First-principles data

Crystal	Space group	Case	Theory	Remark	Result	observed
Pt3S2Se4	Cm	+1% uniaxial strain along [001]	PBE	-	density of states within about 0.2 eV of the Fermi level 0.171 states/eV per atom	-
ordered Si<sub>0.5</sub>Sn<sub>0.5</sub>	P3m1, trigonal	biaxially strained by +3% in the (0001) plane, cell otherwise fixed	PBE	-	density of states within about 0.2 eV of the Fermi level 0.138 states/eV per atom; energy relative to the unstrained cell 16.59 meV/atom; mean in-plane stress, positive in tension 3.047 GPa	-
ordered Hf<sub>0.25</sub>Zr<sub>0.25</sub>Ti<sub>0.5</sub>O<sub>2</sub>	C222, orthorhombic	+1.5% axial strain in the [010] direction	PBE	doubtful	electron effective mass 0.84 electron masses	-
AgCu3O2	Cmce	+2% biaxial strain in the (001) plane, other dimensions held	LDA	-	electron effective mass 0.92 electron masses	-
MnCo<sub>3</sub>PbGa<sub>3</sub>	R3, rhombohedral	(0001) biaxial strain, ε = +2%	r2SCAN+rVV10	-	magnetic moment 0.69 μB per atom	-
ordered Cs<sub>0.5</sub>Rb<sub>0.5</sub>SnCl<sub>3</sub>	P4/mmm, tetragonal	-	PBE	doubtful: it includes the strain energy of another functional's geometry	formation energy -1.46 eV per atom	-
WGeSi	I4mm, tetragonal	biaxially strained by +2% in the (001) plane, cell otherwise fixed	PET-OMat-S (machine-learned potential)	-	energy relative to the unstrained cell 16.00 meV/atom; mean in-plane stress, positive in tension 8.312 GPa	-
ordered Mo<sub>0.75</sub>W<sub>0.25</sub>S<sub>2</sub>	Pmm2, orthorhombic	(010) biaxial strain, ε = -0.8%	PBE+D3(BJ)	-	hole mass (harmonic mean over directions) 0.739 m_e; energy relative to the unstrained cell 2.218 meV/atom; mean in-plane stress, positive in tension -2.375 GPa	-
Zr<sub>2</sub>PtZn	P4mm, tetragonal	-	LAK	doubtful: it includes the strain energy of another functional's geometry	formation energy -0.61 eV per atom	-
rocksalt ScN	Fm-3m, cubic	(001) biaxial strain, ε = -1.5%	PBE	-	density 4.362 g/cm³; mean distance to the nearest neighbour 2.221 Å; shortest distance from N to its first shell of neighbours 2.221 Å; longest distance from N to its first shell of neighbours 2.274 Å; strain normal to the (001) plane 0.841 %	unstrained ScN (cubic, Fm-3m): density = 4.21 g/cm³ (theoretical density)
zincblende CdTe	F-43m, cubic	-	WC	-	volume 33.9 Å³ per atom	volume = 34.01 Å³/atom (diffraction)
H<sub>2</sub>ZnO<sub>2</sub>	-	isolated sheet	r²SCAN	without LO-TO splitting	highest zone-center phonon 3867 cm⁻¹	-
AgGaOSe	R3m, rhombohedral	-	PBE	-	volume 16.2 Å³ per atom	-
MoReS<sub>4</sub>	P-6m2, hexagonal	-	PBE	doubtful: it includes the strain energy of another functional's geometry	formation energy -0.61 eV per atom	-
corundum-type In2O3	R-3c	+1% biaxial strain in the (11-20) plane	PBEsol	-	energy relative to the unstrained cell 1.751 meV/atom; mean in-plane stress, positive in tension 2.277 GPa	-
ordered Mg<sub>0.5</sub>Zn<sub>0.5</sub>Sn<sub>2</sub>O<sub>5</sub>	Amm2, orthorhombic	(001) biaxial strain, ε = +1%	PBEsol	doubtful	hole mass (harmonic mean over directions) 1.619 m_e	-
ordered Zr<sub>0.25</sub>Ti<sub>0.75</sub>O<sub>2</sub>	Cm, monoclinic	-	PBEsol	doubtful	hole mass (harmonic mean over directions) 4.445 m_e	-
Si2CSn	R3m	at 4 GPa	r²SCAN	-	density of states within about 0.2 eV of the Fermi level 0.242 states/eV per atom; mean Fermi velocity 10.64 10⁵ m/s	-
HfZrCN	P3m1, trigonal	in the HfMoCN lattice	PBE	-	density of states within about 0.2 eV of the Fermi level 0.444 states/eV per atom; mean Fermi velocity 4.060 10⁵ m/s; Drude plasma energy (mean over directions) 4.439 eV; Drude plasma energy (in the basal plane) 3.786 eV; Drude plasma energy (along c) 5.518 eV; resistivity times mean free path, ρλ (mean over directions) 11.61 10⁻¹⁶ Ω m²	-
VRuO<sub>4</sub>	Cmmm, orthorhombic	-	CHGNet 0.3.0 (machine-learned potential)	doubtful: it relaxed to a cell whose proportions differ from the given one's by over 8%	volume 10.7 Å³ per atom	-
ordered W<sub>0.5</sub>Mo<sub>0.5</sub>N	P-3m1, trigonal	(0001) biaxial strain, ε = -0.5%	PBEsol	-	strain normal to the (0001) plane 0.318 %	-
CdSnCu<sub>2</sub>O<sub>4</sub>	C2, monoclinic	-	revPBE	doubtful: the run may have ended in a false, metastable or unconverged electronic or spin state	largest spin moment on one atom 0.002 μB	-
zincblende SnC	-	-	PBEsol	doubtful	mean electronic relative permittivity 10.26; long-wavelength refractive index (mean over directions) 3.204	-
BiSi<sub>2</sub>NbO<sub>8</sub>	I-4m2, tetragonal	+1.5% axial strain in the [001] direction	PBE	-	lattice constant a 6.846 Å; lattice constant c 6.100 Å; density 5.647 g/cm³; mean distance to the nearest neighbour 1.750 Å; shortest distance from O to its first shell of neighbours 1.643 Å; longest distance from O to its first shell of neighbours 1.666 Å	-
La2YLuO6	P3m1	-2.25% biaxial strain in the (0001) plane, other dimensions held	PBE	-	energy relative to the unstrained cell 17.03 meV/atom; mean in-plane stress, positive in tension -8.539 GPa	-
ordered Sn<sub>0.5</sub>Si<sub>0.5</sub>O<sub>2</sub>	P2<sub>1</sub>/c, monoclinic	under 2.5 GPa	LDA	-	calculated smallest direct gap 1.970 eV	-
V<sub>2</sub>CO	R-3m, rhombohedral	(0001) biaxial strain, ε = -1.5%	SevenNet-l3i5 (machine-learned potential)	-	energy relative to the unstrained cell 4.085 meV/atom; mean in-plane stress, positive in tension -4.640 GPa	-
KCuAgI3	Pmm2	-	PBEsol	-	volume 32.4 Å³ per atom	-
α-Ga<sub>2</sub>O<sub>3</sub>	R-3c, rhombohedral	+1.5% axial strain in the [1-100] direction	PBEsol	-	mean transverse strain -0.467 %	-
ordered PtSi<sub>0.25</sub>Ge<sub>0.75</sub>	Pm, monoclinic	under 6 GPa	SevenNet-l3i5 (machine-learned potential)	-	volume 16.0 Å³ per atom	-
Cd<sub>6</sub>S<sub>3</sub>SeTe<sub>2</sub>	P3m1, trigonal	(0001) biaxial strain, ε = +4.5%	PBE	-	lattice constant a 4.584 Å; lattice constant c 20.73 Å; density 4.862 g/cm³; mean distance to the nearest neighbour 2.661 Å; shortest distance from Cd to its first shell of neighbours 2.567 Å; longest distance from Cd to its first shell of neighbours 2.881 Å	-
ordered Cd<sub>0.6</sub>Zn<sub>0.2</sub>Hg<sub>0.2</sub>Se<sub>0.2</sub>Te<sub>0.8</sub>	C222, orthorhombic	-	r²SCAN	-	electron effective mass 0.07 electron masses	-